Formula  Symmetry  Case  Functional  Remark  Result  measured
ordered ZnSn₀.₅Si₀.₅P₂  I4̄  -  DFT (PBEsol)  -  elastic constant C33 123.1 GPa; elastic constant C44 60.51 GPa; Poisson's ratio (Hill average) 0.261; longitudinal speed of sound in a polycrystal 5.933 km/s; transverse speed of sound in a polycrystal 3.373 km/s; elastic Debye temperature 408.4 K  -
Ti2MoCu  P4/mmm  -  r2SCAN+SOC  -  volume 15.1 Å³/atom  -
Fr2CdH4  I4/mmm  -  HISS  -  lowest optical phonon at the zone centre (negative if imaginary) -200.6 cm⁻¹  -
Al7N2P5  R3m  -  optB88-vdW  doubtful: it includes the strain energy of another functional's geometry  formation energy -0.75 eV/atom  -
GaB2As3  Imm2  -  DFT (PBEsol)  -  density 5.383 g/cm³; mean distance to the nearest neighbour 2.133 Å; lattice constant a 3.551 Å; lattice constant b 10.72 Å; lattice constant c 5.121 Å; mean distance from the As site to its first shell of neighbours 2.106 Å  -
LiCaRuGa₃  R3m  -1.5% (0001) biaxial strain  OFR2  -  density of states within about 0.2 eV of the Fermi level 0.596 states/eV per atom  -
PbHg₃S₄  I4̄2m  -  r2SCAN meta-GGA  -  formation energy -0.27 eV/atom  -
Cu₂HfP₂  P3̄m1  pressure: 2 GPa  r2SCAN+rVV10  -  density of states within about 0.2 eV of the Fermi level 0.105 states/eV per atom  -
akimotoite (MgSiO₃)  -  -  rev-vdW-DF2  -  volume 8.9 Å³/atom  volume 8.75 Å³/atom (diffraction)
CaLi₂In  Fm3̄m  same cell size and shape as CaAu₂In  optB88-vdW  -  density of states within about 0.2 eV of the Fermi level 0.674 states/eV per atom; mean Fermi velocity 3.936 10⁵ m/s  -
V₁₀AgAu  C2/m  -  MACE-MPA-0 (machine-learned potential)  -  bulk modulus 154 GPa  -
Be₄CdTe₅  I4̄m2  +1.6% [001] uniaxial strain  HSE06 hybrid DFT  -  lattice constant a 4.055 Å; lattice constant c 30.11 Å; density 5.276 g/cm³; mean distance to the nearest neighbour 2.493 Å; shortest distance from Be to its first shell of neighbours 2.451 Å; longest distance from Be to its first shell of neighbours 2.470 Å  -
ordered Mg₀.₅Zn₁.₅Pd  P6/mmm  -  HSE06 hybrid DFT  without LO-TO splitting  highest zone-center phonon frequency 278 cm-1  -
TlPF₄  C2  -  vdW-DF3-opt2  -  volume 18.2 Å³/atom  -
Sr₃Sc₄O₉  R3̄  -  r2SCAN meta-GGA  -  lowest optical phonon at the zone centre (negative if imaginary) -122.8 cm⁻¹  -
Cd2Be4SOTe4  C2  -  r2SCAN meta-GGA  without LO-TO splitting  highest zone-center phonon frequency 776 cm-1  -